Simulation summary

YAP (yttrium monoaluminate)
functional: hybrid DFT (HSE06)
bulk modulus in HSE06: 210 GPa
shear modulus in HSE06: 125 GPa
Young's modulus in HSE06: 314 GPa
measured: bulk modulus = 204 GPa (room-temperature measured value quoted from Poirier)